Compound & Space group & System & Method & Result & lab value \\
\hline
Pt$_2$GeSi & Pmc2$_1$ & +0.75% uniaxial strain along [010] & DFT (LDA) & cell volume per atom 15.2 A^3/atom & - \\
Hf2SnGeO8 & Cmmm & +1.5% biaxial strain in the (010) plane & PBE0@PBE & theoretical band gap E$_g$ 4.27 eV & - \\
strontium hafnate & P4/mbm & - & WC & relative energy vs. the Pm$\bar{3}$m polymorph -23.52 meV per atom & - \\
TeO2 & P42/mnm & - & PBEsol+D3(BJ) & cell volume per atom 14.0 A^3/atom & volume 14.50 Å³/atom (diffraction) \\